Computed values

- GaInNAs [P3m1]: DFT (PBE) density 5.750 g cm⁻³, mean NN distance 2.277 angstrom, a-axis length 3.713 angstrom, c-axis length 6.613 angstrom, mean nearest-neighbour distance of In 2.187 angstrom
- Al3PSbAs [Pmm2], (2+2) SL: PBE0@PBE calculated electronic band gap 2.16 eV
- PbSnSSe [R3m]: PET-OMat-S (machine-learned potential) average volume per atom 27.5 A^3/atom
- Ta4Si3Ge [Pmmm]: MS2 (remark: doubtful: it includes the strain energy of another functional's geometry) formation energy per atom -0.13 eV/atom
- MoSe2, sheet, two layers, turned 180°, Se over Se: HSE06@PBE calculated electronic band gap 1.94 eV
- Nb4AsP3 [Cm]: MACE-MPA-0 (machine-learned potential) formation energy per atom -0.89 eV/atom
- PdCd2Zn [Pmm2]: DFT (PBE) formation energy per atom -0.21 eV/atom
- TiSSe, sheet, two layers, parallel, S over Ti: rev-vdW-DF2 density of states within about 0.2 eV of the Fermi energy 0.228 states/eV per atom, adhesion energy between the two layers 0.330 J/m2
- Ga2AlAs2Sb [Imm2]: PET-OMat-S (machine-learned potential) formation energy per atom -0.27 eV/atom
- Cd2AsI, sheet, two layers, parallel, I over As: DFT-LDA (remark: doubtful) work function Φ 4.52 eV
- SnNi3 [Pmmn]: PET-OMat-S (machine-learned potential) average volume per atom 12.9 A^3/atom; vs experiment: SnNi3 (Fm-3m): volume = 13.37 Å³/atom (diffraction)
- Hf2TiCrN4 [P-3m1], (1+1) SL: PET-OMat-S (machine-learned potential) polycrystalline shear modulus in the Voigt-Reuss-Hill approximation 128.1 GPa, isotropic Young's modulus in the Voigt–Reuss–Hill (VRH) scheme 323.3 GPa, second-order elastic constant C11 384.4 GPa, second-order elastic constant C12 89.05 GPa, second-order elastic constant C13 158.8 GPa, second-order elastic constant C33 500.2 GPa